Relaxed structures from a DFT study of interstitial Fe in LiNbO3 (R3c)

They can include metastable forms and reference structures, such as a clean host or a free molecule. Learned potentials proposed many of the starting structures, and made any amorphous part.

A periodic cell (FeLi16Nb16O48, charge +3, net moment 5 μB), relaxed in HSE06 with forces of up to 0.15 eV/Å left:
81
Lattice="-5.1376 -8.8986 0 -10.2753 0 0 -5.1376 -2.9662 -9.2559" pbc="T T T"
Nb -17.91 -10.328 -8.794
Nb -12.882 -10.41 -8.559
Nb -15.412 -5.917 -8.564
Nb -10.363 -5.878 -8.57
O -17.411 -8.885 -7.671
O -12.109 -8.866 -7.652
O -14.417 -7.243 -7.666
O -6.806 -6.165 -7.676
O -11.961 -6.139 -7.672
O -9.716 -4.386 -7.661
O -6.711 -2.772 -7.661
O -14.485 -10.57 -7.645
O -9.353 -10.468 -7.635
O -9.398 -7.309 -7.639
O -14.792 -4.392 -7.644
O -11.92 -2.691 -7.65
Li -15.437 -8.902 -6.99
Li -12.825 -4.412 -6.996
Li -7.769 -4.41 -6.99
Fe -10.286 -8.904 -6.899
Li -18.002 -10.351 -6.301
Nb -7.669 -7.322 -6.26
Nb -12.944 -7.377 -6.229
Nb -10.309 -2.954 -6.22
Nb -5.145 -3.023 -6.248
O -8.743 -8.77 -5.454
O -16.186 -10.334 -5.358
O -10.903 -10.282 -5.442
O -13.899 -8.714 -5.364
O -11.208 -7.668 -5.432
O -8.369 -5.868 -5.363
O -11.321 -4.257 -5.36
O -13.766 -3.066 -5.354
O -16.39 -7.611 -5.335
O -13.507 -5.878 -5.336
O -6.152 -4.256 -5.331
O -8.683 -3.157 -5.34
Li -12.863 -10.349 -4.7
Li -10.311 -5.925 -4.712
Li -5.151 -5.922 -4.585
Li -2.584 -1.494 -4.209
Nb -15.452 -8.894 -3.902
Nb -10.292 -8.881 -3.872
Nb -12.855 -4.426 -3.896
Nb -7.729 -4.414 -3.917
O -14.829 -7.367 -3.056
O -9.642 -7.358 -3.061
O -4.231 -4.647 -3.069
O -11.935 -9.097 -3.049
O -6.801 -9.121 -2.996
O -11.859 -5.736 -3.043
O -6.741 -5.732 -3.04
O -9.373 -4.641 -3.026
O -12.247 -2.91 -2.971
O -7.1 -2.903 -3.037
O -9.302 -1.304 -3.038
O -4.159 -1.289 -2.995
Li -12.888 -7.376 -2.508
Li -7.708 -7.416 -2.354
Li -5.16 -2.968 -2.356
Li -10.309 -2.932 -2.36
Nb -10.241 -5.856 -1.643
Nb -5.199 -5.904 -1.626
Nb -7.755 -1.476 -1.626
Nb -2.588 -1.483 -1.521
O -11.275 -7.248 -0.77
O -13.798 -6.111 -0.77
O -13.533 -8.852 -0.738
O -8.365 -8.834 -0.678
O -6.165 -7.212 -0.727
O -8.666 -6.122 -0.702
O -10.921 -4.4 -0.708
O -5.799 -4.382 -0.738
O -8.747 -2.777 -0.714
O -3.595 -2.781 -0.663
O -11.228 -1.679 -0.662
O -6.122 -1.686 -0.705
Li -2.6 -4.426 -0.056
Li -10.282 -8.896 -0.023
Li -5.166 -8.85 -0.036
Li -7.711 -4.432 -0.04

A periodic cell (FeLi16Nb16O48, charge +2, net moment 4 μB), relaxed in HSE06 with forces of up to 0.15 eV/Å left:
81
Lattice="-5.1376 -8.8986 0 -10.2753 0 0 -5.1376 -2.9662 -9.2559" pbc="T T T"
Nb -17.954 -10.346 -8.766
Nb -15.416 -5.914 -8.56
Nb -10.338 -5.89 -8.557
Nb -12.88 -10.374 -8.545
O -17.413 -8.892 -7.667
O -12.212 -8.843 -7.67
O -14.428 -7.238 -7.666
O -9.325 -7.21 -7.666
O -6.793 -6.165 -7.67
O -11.958 -6.131 -7.673
O -9.705 -4.37 -7.666
O -6.705 -2.764 -7.661
O -11.903 -2.7 -7.655
O -14.494 -10.569 -7.645
O -9.301 -10.558 -7.643
O -14.793 -4.406 -7.644
Li -15.438 -8.895 -6.992
Li -12.833 -4.414 -6.998
Li -7.756 -4.416 -6.993
Fe -10.273 -8.9 -6.888
Li -17.991 -10.374 -6.289
Nb -7.677 -7.348 -6.253
Nb -12.934 -7.37 -6.233
Nb -10.302 -2.956 -6.233
Nb -5.163 -3.007 -6.24
O -16.178 -10.335 -5.361
O -10.932 -10.343 -5.376
O -8.677 -8.786 -5.396
O -13.892 -8.708 -5.36
O -11.227 -7.637 -5.4
O -8.371 -5.885 -5.356
O -11.317 -4.255 -5.364
O -13.768 -3.07 -5.353
O -16.369 -7.603 -5.348
O -13.518 -5.866 -5.345
O -6.158 -4.282 -5.343
O -8.679 -3.161 -5.341
Li -12.875 -10.354 -4.68
Li -10.316 -5.919 -4.692
Li -5.15 -5.921 -4.598
Li -2.585 -1.478 -4.207
Nb -15.445 -8.886 -3.912
Nb -10.292 -8.887 -3.896
Nb -12.863 -4.418 -3.907
Nb -7.73 -4.427 -3.923
O -11.93 -9.104 -3.054
O -14.822 -7.365 -3.051
O -9.656 -7.366 -3.062
O -11.867 -5.732 -3.051
O -4.234 -4.642 -3.065
O -9.3 -1.303 -3.056
O -6.793 -9.111 -2.999
O -6.739 -5.739 -3.035
O -9.373 -4.654 -3.039
O -12.246 -2.908 -2.987
O -7.103 -2.916 -3.037
O -4.159 -1.283 -2.996
Li -12.876 -7.383 -2.498
Li -10.306 -2.935 -2.36
Li -7.719 -7.417 -2.346
Li -5.158 -2.957 -2.349
Nb -10.263 -5.874 -1.637
Nb -5.197 -5.899 -1.621
Nb -7.742 -1.48 -1.627
Nb -2.593 -1.466 -1.529
O -13.537 -8.849 -0.753
O -11.288 -7.248 -0.774
O -13.797 -6.105 -0.763
O -8.372 -8.833 -0.69
O -6.163 -7.211 -0.724
O -8.672 -6.125 -0.717
O -10.928 -4.402 -0.719
O -5.803 -4.378 -0.738
O -8.748 -2.78 -0.728
O -3.599 -2.772 -0.687
O -11.229 -1.676 -0.669
O -6.122 -1.673 -0.721
Li -10.286 -8.886 -0.025
Li -5.171 -8.861 -0.029
Li -7.722 -4.425 -0.036
Li -2.599 -4.414 -0.05

A periodic cell (FeLi16Nb16O48, charge +1, net moment 3 μB), relaxed in HSE06 with forces of up to 0.18 eV/Å left:
81
Lattice="-5.1376 -8.8986 0 -10.2753 0 0 -5.1376 -2.9662 -9.2559" pbc="T T T"
Nb -17.986 -10.366 -8.756
Nb -10.372 -5.854 -8.601
Nb -12.871 -10.365 -8.536
Nb -15.411 -5.911 -8.546
O -9.306 -10.568 -7.66
O -17.433 -8.889 -7.661
O -12.205 -8.836 -7.677
O -14.412 -7.238 -7.667
O -9.345 -7.22 -7.722
O -11.962 -6.122 -7.68
O -14.777 -4.381 -7.655
O -9.708 -4.368 -7.683
O -6.707 -2.775 -7.671
O -11.901 -2.706 -7.652
O -14.494 -10.564 -7.646
O -6.74 -6.122 -7.639
Li -15.464 -8.858 -6.98
Li -12.848 -4.425 -6.981
Li -7.748 -4.435 -6.986
Fe -10.221 -8.8 -6.865
Li -17.98 -10.371 -6.263
Nb -7.758 -7.355 -6.292
Nb -12.899 -7.391 -6.227
Nb -10.302 -2.956 -6.23
Nb -5.167 -2.993 -6.248
O -16.178 -10.364 -5.357
O -10.938 -10.317 -5.418
O -13.854 -8.717 -5.355
O -11.212 -7.602 -5.356
O -13.508 -5.864 -5.354
O -8.398 -5.873 -5.352
O -11.314 -4.264 -5.362
O -8.673 -3.164 -5.352
O -13.773 -3.077 -5.355
O -8.688 -8.884 -5.28
O -16.328 -7.681 -5.324
O -6.156 -4.277 -5.35
Li -12.872 -10.355 -4.665
Li -5.167 -5.957 -4.668
Li -10.316 -5.909 -4.647
Li -2.625 -1.458 -4.188
Nb -10.234 -8.887 -3.904
Nb -15.488 -8.831 -3.948
Nb -12.864 -4.419 -3.914
Nb -7.741 -4.445 -3.933
O -11.909 -9.119 -3.067
O -4.235 -4.641 -3.068
O -7.099 -2.929 -3.061
O -9.285 -1.293 -3.084
O -6.792 -9.121 -2.97
O -14.81 -7.352 -3.036
O -9.642 -7.36 -3.032
O -11.866 -5.732 -3.048
O -6.743 -5.749 -3.04
O -9.378 -4.651 -3.039
O -12.249 -2.91 -2.992
O -4.163 -1.309 -2.948
Li -12.859 -7.409 -2.504
Li -10.302 -2.917 -2.361
Li -7.721 -7.417 -2.325
Li -5.166 -2.957 -2.35
Nb -7.773 -1.479 -1.69
Nb -10.27 -5.875 -1.622
Nb -5.194 -5.904 -1.63
Nb -2.591 -1.466 -1.521
O -13.53 -8.844 -0.775
O -11.283 -7.244 -0.77
O -13.802 -6.099 -0.759
O -5.811 -4.38 -0.754
O -8.734 -2.781 -0.756
O -8.368 -8.83 -0.681
O -6.164 -7.212 -0.728
O -8.669 -6.123 -0.71
O -10.933 -4.399 -0.707
O -3.593 -2.782 -0.683
O -11.219 -1.679 -0.673
O -6.125 -1.679 -0.745
Li -10.294 -8.875 -0.037
Li -5.179 -8.88 -0.04
Li -7.734 -4.419 -0.035
Li -2.606 -4.414 -0.017

A periodic cell (FeLi16Nb16O48, net moment 4 μB), relaxed in HSE06 with forces of up to 0.21 eV/Å left:
81
Lattice="-5.1376 -8.8986 0 -10.2753 0 0 -5.1376 -2.9662 -9.2559" pbc="T T T"
Nb -17.976 -10.41 -8.829
Nb -12.892 -10.38 -8.556
Nb -15.387 -5.98 -8.648
Nb -10.345 -5.87 -8.555
O -14.515 -10.571 -7.658
O -12.242 -8.832 -7.691
O -14.417 -7.265 -7.661
O -6.819 -6.157 -7.666
O -11.958 -6.118 -7.664
O -9.696 -4.374 -7.655
O -6.745 -2.765 -7.664
O -9.346 -10.587 -7.642
O -17.447 -8.874 -7.617
O -9.38 -7.236 -7.635
O -14.856 -4.435 -7.56
O -11.9 -2.712 -7.642
Li -15.462 -8.904 -7.036
Li -7.712 -4.456 -6.968
Li -12.859 -4.423 -7
Fe -10.309 -8.867 -6.879
Li -18.006 -10.303 -6.31
Nb -7.612 -7.369 -6.337
Nb -5.087 -3.017 -6.328
Nb -12.942 -7.375 -6.222
Nb -10.326 -2.946 -6.227
O -16.187 -10.327 -5.358
O -10.934 -10.274 -5.406
O -11.258 -7.591 -5.371
O -8.351 -5.872 -5.367
O -11.314 -4.267 -5.353
O -8.684 -8.752 -5.327
O -13.881 -8.725 -5.346
O -16.335 -7.602 -5.336
O -13.54 -5.858 -5.344
O -6.176 -4.165 -5.279
O -13.733 -3.063 -5.345
O -8.703 -3.133 -5.342
Li -12.822 -10.384 -4.698
Li -10.261 -5.947 -4.68
Li -5.156 -5.881 -4.623
Li -2.589 -1.457 -4.203
Nb -10.259 -8.937 -3.96
Nb -7.708 -4.489 -4.017
Nb -15.444 -8.873 -3.905
Nb -12.869 -4.411 -3.909
O -11.923 -9.108 -3.055
O -4.24 -4.636 -3.062
O -6.798 -9.106 -2.996
O -14.792 -7.375 -3.027
O -9.699 -7.377 -3.033
O -6.706 -5.765 -3.048
O -11.899 -5.732 -3.045
O -9.389 -4.648 -3.05
O -7.174 -2.952 -2.96
O -12.238 -2.905 -2.981
O -9.324 -1.303 -3.047
O -4.151 -1.317 -2.994
Li -12.837 -7.418 -2.469
Li -7.75 -7.417 -2.369
Li -10.27 -2.974 -2.355
Li -5.184 -2.979 -2.354
Nb -10.212 -5.874 -1.72
Nb -7.672 -1.504 -1.721
Nb -5.21 -5.904 -1.617
Nb -2.599 -1.479 -1.522
O -13.52 -8.81 -0.773
O -8.394 -8.837 -0.698
O -11.294 -7.171 -0.709
O -6.153 -7.229 -0.716
O -13.822 -6.078 -0.737
O -8.639 -6.144 -0.745
O -10.918 -4.374 -0.725
O -5.816 -4.387 -0.728
O -3.585 -2.798 -0.666
O -6.075 -1.682 -0.714
O -11.247 -1.641 -0.666
O -8.752 -2.684 -0.646
Li -5.135 -8.868 -0.038
Li -10.304 -8.844 -0.018
Li -12.818 -4.448 -0.018
Li -7.73 -4.437 -0.013

A periodic cell (FeLi16Nb16O48, charge -1, net moment 1 μB), relaxed in HSE06 with forces of up to 0.13 eV/Å left:
81
Lattice="-5.1376 -8.8986 0 -10.2753 0 0 -5.1376 -2.9662 -9.2559" pbc="T T T"
Nb -15.435 -6.037 -8.654
Nb -17.903 -10.399 -8.624
Nb -12.879 -10.332 -8.572
Nb -10.275 -5.927 -8.448
O -14.497 -10.594 -7.663
O -9.343 -10.55 -7.717
O -12.208 -8.855 -7.673
O -14.407 -7.275 -7.676
O -14.795 -4.462 -7.684
O -11.827 -2.806 -7.668
O -6.757 -2.824 -7.744
O -17.377 -8.883 -7.615
O -9.31 -7.262 -7.597
O -6.779 -6.174 -7.647
O -11.934 -6.122 -7.631
O -9.61 -4.414 -7.608
Li -15.417 -8.909 -6.953
Li -10.289 -8.911 -6.972
Li -7.675 -4.475 -6.968
Li -12.867 -4.445 -6.969
Nb -5.118 -2.962 -6.56
Nb -7.661 -7.43 -6.274
Nb -12.888 -7.398 -6.225
Nb -10.274 -2.953 -6.216
O -11.043 -10.334 -5.459
O -11.243 -7.582 -5.362
O -13.711 -3.171 -5.372
O -16.054 -10.335 -5.342
O -13.868 -8.727 -5.346
O -8.724 -8.704 -5.286
O -16.339 -7.639 -5.327
O -13.522 -5.893 -5.34
O -8.344 -5.892 -5.312
O -11.26 -4.292 -5.35
O -6.16 -4.256 -5.328
O -8.656 -3.148 -5.323
Li -17.952 -10.352 -4.686
Li -12.884 -10.359 -4.687
Li -10.263 -5.962 -4.658
Li -15.427 -5.932 -4.683
Nb -10.328 -8.945 -4.057
Fe -5.111 -2.815 -4.128
Nb -7.673 -4.51 -3.995
Nb -12.829 -4.396 -3.951
Nb -15.415 -8.891 -3.897
O -11.868 -5.744 -3.051
O -11.932 -9.106 -3.016
O -6.778 -9.113 -3.027
O -14.767 -7.365 -3.026
O -9.666 -7.362 -2.963
O -6.688 -5.77 -3.023
O -9.325 -4.644 -3.024
O -4.24 -4.574 -3.024
O -12.171 -2.931 -3.026
O -7.009 -2.922 -3.011
O -4.135 -1.461 -2.971
O -9.279 -1.311 -3.034
Li -12.822 -7.414 -2.36
Li -7.736 -7.433 -2.354
Li -10.249 -2.979 -2.328
Li -5.127 -3.013 -1.835
Nb -10.211 -5.976 -1.744
Nb -5.141 -5.931 -1.596
Nb -7.657 -1.48 -1.639
Nb -2.615 -1.491 -1.598
O -13.476 -8.868 -0.717
O -8.365 -8.863 -0.735
O -11.298 -7.201 -0.702
O -6.127 -7.249 -0.733
O -8.616 -6.15 -0.71
O -13.778 -6.123 -0.736
O -10.904 -4.402 -0.732
O -5.768 -4.419 -0.662
O -8.698 -2.772 -0.724
O -11.228 -1.705 -0.738
O -6.056 -1.71 -0.662
O -3.569 -2.812 -0.636
Li -15.412 -8.929 -0.189
Li -10.273 -8.88 -0.04
Li -12.813 -4.468 -0.043
Li -7.712 -4.432 -0.029

A periodic cell (FeLi16Nb16O48, charge -2, net moment 4 μB), relaxed in HSE06 with forces of up to 0.14 eV/Å left:
81
Lattice="-5.1376 -8.8986 0 -10.2753 0 0 -5.1376 -2.9662 -9.2559" pbc="T T T"
Nb -15.39 -6.033 -8.666
Nb -17.915 -10.429 -8.649
Nb -12.868 -10.363 -8.634
Nb -10.259 -5.962 -8.491
O -14.5 -10.577 -7.652
O -9.373 -10.587 -7.713
O -14.407 -7.285 -7.667
O -6.772 -6.186 -7.659
O -11.833 -2.813 -7.659
O -6.772 -2.834 -7.722
O -17.405 -8.904 -7.577
O -12.242 -8.873 -7.626
O -9.303 -7.283 -7.608
O -11.931 -6.12 -7.612
O -14.796 -4.473 -7.641
O -9.651 -4.442 -7.556
Li -15.42 -8.916 -6.962
Li -10.287 -8.929 -6.986
Li -12.846 -4.452 -6.969
Li -7.693 -4.513 -6.993
Nb -5.137 -2.982 -6.557
Nb -12.842 -7.408 -6.265
Nb -7.633 -7.448 -6.314
Nb -10.226 -2.936 -6.278
O -10.97 -10.287 -5.405
O -6.181 -4.286 -5.353
O -16.053 -10.315 -5.319
O -13.852 -8.686 -5.297
O -16.324 -7.631 -5.329
O -11.225 -7.589 -5.329
O -13.509 -5.888 -5.333
O -8.366 -5.885 -5.329
O -11.286 -4.212 -5.277
O -13.782 -3.163 -5.343
O -8.639 -3.136 -5.328
O -8.713 -8.673 -5.242
Li -17.937 -10.358 -4.704
Li -12.859 -10.344 -4.684
Li -15.415 -5.947 -4.706
Li -10.272 -5.928 -4.676
Fe -5.19 -2.85 -4.118
Nb -10.269 -8.935 -4.032
Nb -7.71 -4.552 -4.039
Nb -12.811 -4.435 -4.002
Nb -15.404 -8.931 -3.947
O -11.924 -9.117 -3.012
O -6.78 -9.108 -2.996
O -14.802 -7.38 -2.987
O -9.708 -7.397 -2.974
O -11.883 -5.758 -3.035
O -6.718 -5.783 -3.031
O -9.355 -4.653 -3.037
O -4.276 -4.567 -3.019
O -6.981 -2.961 -3.002
O -12.248 -2.937 -2.972
O -4.164 -1.373 -2.984
O -9.267 -1.331 -3.039
Li -12.837 -7.444 -2.366
Li -7.731 -7.441 -2.374
Li -10.27 -2.987 -2.349
Li -5.075 -3.004 -1.828
Nb -10.237 -5.933 -1.73
Nb -5.11 -5.92 -1.657
Nb -7.635 -1.491 -1.679
Nb -2.539 -1.479 -1.638
O -13.463 -8.868 -0.725
O -8.364 -8.843 -0.721
O -11.285 -7.173 -0.656
O -6.144 -7.192 -0.693
O -13.776 -6.123 -0.735
O -8.633 -6.138 -0.729
O -10.929 -4.394 -0.738
O -5.765 -4.407 -0.657
O -8.698 -2.763 -0.7
O -11.198 -1.681 -0.724
O -6.052 -1.706 -0.673
O -3.575 -2.747 -0.608
Li -15.387 -8.885 -0.21
Li -10.263 -8.892 -0.062
Li -7.685 -4.442 -0.052
Li -12.817 -4.446 -0.046

A periodic cell (FeLi16Nb16O48, charge +4, net moment 2 μB), relaxed in HSE06 with forces of up to 0.11 eV/Å left:
81
Lattice="-5.1376 -8.8986 0 -10.2753 0 0 -5.1376 -2.9662 -9.2559" pbc="T T T"
Nb -17.859 -10.295 -8.828
Nb -15.397 -5.907 -8.595
Nb -10.371 -5.921 -8.56
Nb -12.844 -10.388 -8.536
O -17.412 -8.859 -7.688
O -14.411 -7.254 -7.67
O -11.979 -6.154 -7.691
O -6.813 -6.148 -7.688
O -14.783 -4.371 -7.65
O -9.74 -4.409 -7.657
O -6.692 -2.79 -7.683
O -14.463 -10.575 -7.644
O -12.01 -8.9 -7.599
O -9.466 -7.388 -7.584
O -11.959 -2.669 -7.637
O -9.438 -10.302 -7.545
Li -15.454 -8.921 -6.994
Li -12.802 -4.415 -7.001
Li -7.79 -4.375 -7.007
Fe -10.258 -8.916 -6.694
Li -17.987 -10.331 -6.305
Nb -12.97 -7.404 -6.276
Nb -7.666 -7.278 -6.312
Nb -5.127 -3.033 -6.277
Nb -10.314 -2.955 -6.226
O -10.908 -10.223 -5.466
O -8.811 -8.779 -5.492
O -11.134 -7.727 -5.496
O -16.19 -10.334 -5.362
O -13.907 -8.718 -5.371
O -8.365 -5.851 -5.373
O -11.326 -4.258 -5.364
O -13.773 -3.065 -5.361
O -16.438 -7.633 -5.339
O -13.46 -5.918 -5.334
O -6.147 -4.21 -5.32
O -8.69 -3.156 -5.345
Li -12.893 -10.345 -4.704
Li -10.293 -5.913 -4.736
Li -5.145 -5.93 -4.572
Li -2.582 -1.547 -4.196
Nb -15.478 -8.91 -3.902
Nb -12.839 -4.438 -3.891
Nb -7.72 -4.393 -3.917
Nb -10.29 -8.889 -3.816
O -14.859 -7.368 -3.072
O -4.224 -4.67 -3.083
O -11.948 -9.066 -3.026
O -6.822 -9.146 -2.996
O -9.62 -7.364 -3.045
O -11.838 -5.749 -3.041
O -6.74 -5.714 -3.047
O -9.369 -4.632 -3.022
O -12.252 -2.929 -2.959
O -7.11 -2.879 -3.039
O -9.308 -1.29 -3.029
O -4.172 -1.314 -2.975
Li -12.925 -7.347 -2.536
Li -5.172 -3.001 -2.352
Li -10.314 -2.916 -2.384
Li -7.68 -7.421 -2.346
Nb -10.2 -5.831 -1.653
Nb -5.202 -5.909 -1.631
Nb -7.754 -1.451 -1.608
Nb -2.606 -1.492 -1.503
O -11.249 -7.248 -0.755
O -6.179 -7.221 -0.751
O -13.786 -6.123 -0.799
O -5.795 -4.374 -0.76
O -13.554 -8.843 -0.698
O -8.349 -8.848 -0.656
O -8.651 -6.113 -0.686
O -10.907 -4.403 -0.697
O -8.754 -2.769 -0.707
O -11.227 -1.699 -0.66
O -6.139 -1.693 -0.689
O -3.594 -2.801 -0.634
Li -5.21 -8.859 -0.105
Li -12.861 -4.442 -0.116
Li -7.695 -4.405 -0.089
Li -5.115 -0.016 0.001

A periodic cell (FeLi16Nb16O48, charge -2), relaxed in HSE06 with forces of up to 0.14 eV/Å left:
81
Lattice="-5.1376 -8.8986 0 -10.2753 0 0 -5.1376 -2.9662 -9.2559" pbc="T T T"
Li -10.293 -11.785 -9.158
Nb -12.791 -10.43 -8.554
Nb -15.453 -5.928 -8.607
Nb -18.042 -10.344 -8.547
Nb -10.278 -5.921 -8.533
O -14.466 -10.59 -7.664
O -12.22 -8.834 -7.652
O -11.91 -6.136 -7.655
O -9.611 -4.429 -7.652
O -11.774 -2.79 -7.709
O -9.315 -10.661 -7.558
O -17.368 -8.865 -7.622
O -9.298 -7.264 -7.647
O -14.489 -7.202 -7.566
O -6.773 -6.166 -7.634
O -6.689 -2.774 -7.58
O -14.813 -4.489 -7.537
Li -10.281 -8.994 -6.959
Li -15.443 -8.931 -6.96
Li -12.798 -4.419 -7.018
Li -7.704 -4.426 -6.982
Nb -12.801 -7.464 -6.252
Nb -10.31 -2.923 -6.265
Nb -7.781 -7.423 -6.207
Nb -5.047 -3.061 -6.035
Li -15.331 -6.113 -5.921
O -6.263 -4.52 -5.504
O -13.477 -3.042 -5.496
O -16.383 -7.643 -5.366
O -13.393 -5.879 -5.425
O -11.218 -4.261 -5.351
O -8.632 -3.149 -5.355
O -10.914 -10.434 -5.256
O -16.012 -10.313 -5.34
O -8.733 -8.762 -5.317
O -13.847 -8.692 -5.3
O -11.194 -7.67 -5.327
O -8.426 -5.937 -5.317
Li -12.884 -10.366 -4.608
Li -17.889 -10.322 -4.647
Li -10.341 -5.88 -4.571
Nb -12.944 -4.356 -4.043
Nb -7.693 -4.36 -3.999
Nb -10.299 -8.892 -3.867
Nb -15.423 -8.815 -3.874
Fe -5.342 -4.806 -3.881
O -11.825 -5.693 -3.082
O -12.24 -2.836 -3.056
O -11.94 -9.066 -2.997
O -6.807 -9.062 -3.033
O -9.644 -7.394 -3.01
O -6.742 -5.838 -3.026
O -9.318 -4.673 -2.97
O -7.24 -2.784 -3.002
O -9.361 -1.264 -2.972
O -4.191 -1.305 -2.959
O -14.734 -7.389 -2.944
O -3.995 -4.619 -2.66
Li -10.31 -2.991 -2.486
Li -12.828 -7.291 -2.288
Li -7.732 -7.402 -2.25
Li -5.265 -2.865 -2.243
Nb -5.212 -5.857 -1.665
Nb -10.312 -5.882 -1.645
Nb -7.749 -1.471 -1.572
Nb -2.575 -1.502 -1.615
O -11.318 -7.215 -0.757
O -13.543 -8.887 -0.651
O -8.35 -8.872 -0.706
O -6.201 -7.254 -0.653
O -8.704 -6.139 -0.696
O -10.966 -4.374 -0.709
O -5.827 -4.37 -0.681
O -8.715 -2.805 -0.656
O -3.559 -2.778 -0.676
O -11.221 -1.654 -0.674
O -6.09 -1.684 -0.698
O -13.831 -6.219 -0.589
Li -10.314 -8.828 -0.008
Li -7.717 -4.491 -0.034
Li -2.624 -4.505 -0.046

A periodic cell (FeLi16Nb16O48, charge -2), relaxed in HSE06 with forces of up to 0.13 eV/Å left:
81
Lattice="-5.1376 -8.8986 0 -10.2753 0 0 -5.1376 -2.9662 -9.2559" pbc="T T T"
Li -10.264 -11.812 -9.214
Nb -17.989 -10.391 -8.601
Nb -12.834 -10.442 -8.57
Nb -15.449 -5.932 -8.623
Nb -10.278 -5.907 -8.507
O -14.479 -10.595 -7.656
O -12.251 -8.836 -7.667
O -9.271 -7.268 -7.658
O -11.763 -2.812 -7.704
O -9.312 -10.653 -7.622
O -17.37 -8.884 -7.626
O -14.485 -7.211 -7.581
O -11.906 -6.128 -7.632
O -6.747 -6.145 -7.587
O -14.804 -4.48 -7.58
O -9.596 -4.427 -7.62
O -6.688 -2.761 -7.604
Li -10.294 -8.969 -6.975
Li -15.441 -8.932 -6.958
Li -12.814 -4.43 -7.007
Li -7.673 -4.405 -6.984
Nb -12.822 -7.469 -6.259
Nb -10.331 -2.935 -6.256
Nb -7.768 -7.47 -6.239
Nb -5.022 -2.978 -6.156
Li -15.38 -6.122 -5.975
O -6.229 -4.384 -5.501
O -13.477 -3.075 -5.538
O -16.377 -7.634 -5.356
O -13.458 -5.898 -5.437
O -10.888 -10.406 -5.295
O -16.032 -10.323 -5.332
O -8.727 -8.778 -5.317
O -13.858 -8.707 -5.295
O -11.205 -7.675 -5.338
O -8.429 -5.965 -5.324
O -11.202 -4.284 -5.343
O -8.643 -3.156 -5.348
Li -17.9 -10.367 -4.623
Li -10.401 -5.93 -4.568
Li -7.721 -1.513 -4.581
Nb -12.915 -4.407 -4.059
Nb -7.851 -4.474 -4.05
Nb -10.286 -8.881 -3.876
Nb -15.414 -8.821 -3.877
Fe -5.295 -4.632 -3.929
O -11.844 -5.741 -3.055
O -11.926 -9.085 -3.015
O -6.798 -9.039 -3.028
O -9.641 -7.376 -3.024
O -12.253 -2.806 -3.016
O -7.167 -2.85 -2.98
O -9.333 -1.274 -2.986
O -4.182 -1.291 -2.953
O -14.785 -7.369 -2.938
O -6.747 -5.679 -2.918
O -9.45 -4.628 -2.944
O -4.007 -4.662 -2.629
Li -10.34 -2.945 -2.443
Li -12.844 -7.333 -2.29
Li -7.73 -7.386 -2.246
Li -5.174 -2.791 -2.109
Nb -10.328 -5.847 -1.657
Nb -5.198 -5.88 -1.569
Nb -7.71 -1.544 -1.622
Nb -2.548 -1.516 -1.641
O -13.491 -8.9 -0.684
O -8.338 -8.845 -0.71
O -11.333 -7.221 -0.737
O -8.713 -6.137 -0.714
O -11.011 -4.381 -0.664
O -8.716 -2.822 -0.666
O -3.569 -2.748 -0.663
O -11.198 -1.656 -0.683
O -6.07 -1.699 -0.682
O -6.175 -7.261 -0.645
O -13.833 -6.208 -0.58
O -5.811 -4.378 -0.627
Li -10.286 -8.825 -0.015
Li -7.724 -4.499 -0.021
Li -2.637 -4.494 -0.028

A periodic cell (FeLi16Nb16O48, charge -1, net moment 5 μB), relaxed in HSE06 with forces of up to 0.14 eV/Å left:
81
Lattice="-5.1376 -8.8986 0 -10.2753 0 0 -5.1376 -2.9662 -9.2559" pbc="T T T"
Nb -17.915 -10.406 -8.625
Nb -12.861 -10.366 -8.624
Nb -15.419 -6.03 -8.633
Nb -10.256 -5.965 -8.486
O -14.492 -10.583 -7.652
O -9.355 -10.578 -7.725
O -14.41 -7.274 -7.67
O -6.773 -6.169 -7.653
O -14.759 -4.478 -7.657
O -11.842 -2.803 -7.663
O -6.751 -2.83 -7.717
O -17.385 -8.887 -7.606
O -12.24 -8.875 -7.623
O -9.291 -7.282 -7.608
O -11.932 -6.128 -7.616
O -9.661 -4.442 -7.554
Li -15.406 -8.911 -6.95
Li -10.29 -8.929 -6.991
Li -12.82 -4.457 -6.963
Li -7.71 -4.491 -6.992
Nb -5.12 -2.997 -6.553
Nb -12.841 -7.408 -6.261
Nb -7.655 -7.444 -6.28
Nb -10.221 -2.925 -6.28
O -10.939 -10.29 -5.398
O -6.18 -4.283 -5.364
O -16.053 -10.309 -5.317
O -13.854 -8.689 -5.309
O -8.705 -8.695 -5.269
O -16.338 -7.625 -5.332
O -11.22 -7.592 -5.329
O -13.503 -5.891 -5.331
O -8.365 -5.896 -5.334
O -11.301 -4.204 -5.284
O -13.787 -3.15 -5.349
O -8.641 -3.144 -5.321
Li -17.936 -10.364 -4.68
Li -12.879 -10.337 -4.704
Li -15.412 -5.941 -4.693
Li -10.278 -5.925 -4.695
Fe -5.205 -2.854 -4.108
Nb -10.292 -8.921 -4.009
Nb -7.714 -4.54 -4.015
Nb -12.797 -4.443 -3.996
Nb -15.407 -8.937 -3.948
O -11.921 -9.12 -3.03
O -6.777 -9.112 -2.998
O -14.805 -7.378 -2.996
O -9.693 -7.396 -2.99
O -11.875 -5.756 -3.027
O -6.721 -5.778 -3.037
O -9.35 -4.657 -3.031
O -4.278 -4.558 -3.033
O -6.982 -2.964 -3.004
O -12.249 -2.939 -2.973
O -4.162 -1.364 -3.003
O -9.259 -1.329 -3.038
Li -12.86 -7.437 -2.38
Li -7.716 -7.445 -2.369
Li -10.272 -2.976 -2.356
Li -5.089 -3.013 -1.829
Nb -10.241 -5.939 -1.702
Nb -5.106 -5.917 -1.657
Nb -7.66 -1.5 -1.644
Nb -2.542 -1.481 -1.631
O -13.466 -8.874 -0.736
O -8.359 -8.848 -0.721
O -11.284 -7.195 -0.674
O -6.147 -7.188 -0.703
O -13.772 -6.129 -0.741
O -8.641 -6.141 -0.727
O -10.92 -4.405 -0.72
O -5.762 -4.412 -0.658
O -8.696 -2.786 -0.726
O -11.197 -1.694 -0.719
O -6.064 -1.703 -0.672
O -3.58 -2.746 -0.61
Li -15.4 -8.878 -0.237
Li -10.26 -8.898 -0.054
Li -12.838 -4.446 -0.052
Li -7.685 -4.443 -0.04
